| compound | symmetry | system | lab value | method | computed bandgap energy [eV] |
|---|---|---|---|---|---|
| Be$_{2}$CdSe$_{3}$ | Fdd2, #43 | (010) facet, thickness t = 17.4 Å | - | HSE06 | 3.35 |
| Mg$_{4}$Rh$_{2}$SnGe | P$\bar{6}$m2, #187 | (11$\bar{2}$0) facet, thickness t = 11.0 Å | - | PBEsol | 0.00 |
| InZnVF$_{6}$ | P312, #149 | (11$\bar{2}$0) facet, thickness t = 10.7 Å | - | HISS | 4.00 |
| Ag$_{2}$PdF$_{4}$ | P2$_{1}$/c, #14 | (010) facet, thickness t = 13.1 Å | - | HSE06 | 2.99 |
| InGa$_{3}$N$_{2}$As$_{2}$ | Cm, #8 | (010) facet, thickness t = 7.2 Å | - | r2SCAN | 0.60 |
| BaRhPd$_{2}$Ga$_{4}$ | R$\bar{3}$m, #166 | (11$\bar{2}$0) facet, thickness t = 4.2 Å | - | r2SCAN | 0.00 |
| RhTaO4 | P2/c | (001) surface, 10.2 Å film | - | HSE06 | 1.94 |
| AgAlO$_{2}$ | I$\bar{4}$2d, #122 | - | AgAlO2 (Pna21): band gap 2.95 eV (powder) | HISS | 3.20 |
| Cd$_{3}$S$_{2}$Te | Fdd2, #43 | (010) facet, thickness t = 6.4 Å | - | HISS+SOC | 2.89 |
| La$_{3}$GeN | P4/mbm, #127 | (100) facet, thickness t = 7.0 Å | - | HSE06 | 0.00 |
| TiMoC | R3m, #160 | - | - | HSE06 | 0.00 |
| CaMg5Se6 | P31m | - | - | r2SCAN | 3.26 |